Cu3AsS4 in I-42m | HSE06 | theoretical E_gap 0.73 eV [experimental value: band gap = 1.2 eV]
triclinic K₂SeS₄ in P1̄ | HSE06+D3 | theoretical E_gap 2.10 eV
cubic BaSnO₃ | DD-RSH-CAM with spin-orbit coupling | theoretical E_gap 3.70 eV [experimental value: band gap = 3.1 eV (perovskite)]
monoclinic Mg₉HgAl₄Se₁₆ in C2 | HSE06 | theoretical E_gap 2.73 eV
KYMnWO6 in P21 | HSE06 | theoretical E_gap 3.52 eV
trigonal Ac₂MgSiN₄ in P3₁21 | r²SCAN | theoretical E_gap 2.44 eV
monoclinic ScTi₅N₃ in C2/m | r²SCAN | theoretical E_gap 0.00 eV
monoclinic NiInAlBr₆ in P2₁/m | HSE06 | theoretical E_gap 3.01 eV
orthorhombic AcNb₃O₉ in P2₁2₁2₁ | HSE06 | theoretical E_gap 3.65 eV
monoclinic K₂MgSnO₄ in Pc | HSE06 | theoretical E_gap 4.36 eV
rhombohedral MnTa(PO₄)₃ in R3̄ | r²SCAN+U | theoretical E_gap 2.39 eV
Pb2PdSn3O12 in Cmmm | HSE06 | theoretical E_gap 2.01 eV
orthorhombic MoTeSe in Pnnm | HSE06 | theoretical E_gap 1.44 eV
In4Sn3O12 in P-1 | HSE06 | theoretical E_gap 2.83 eV [experimental value: In4Sn3O12 (R-3): optical gap = 3.5 eV (rough estimate from transmission spectrum, degenerate n-type sputtered film, optical transmission)]
hexagonal YScO₃ in P6₃cm | HSE06 | theoretical E_gap 4.87 eV [experimental value: YScO3 (phase not stated): band gap = 5.8 eV (film, co-sputtered on Ge)]
triclinic NbAsO₅ in P1̄ | HSE06 | theoretical E_gap 3.84 eV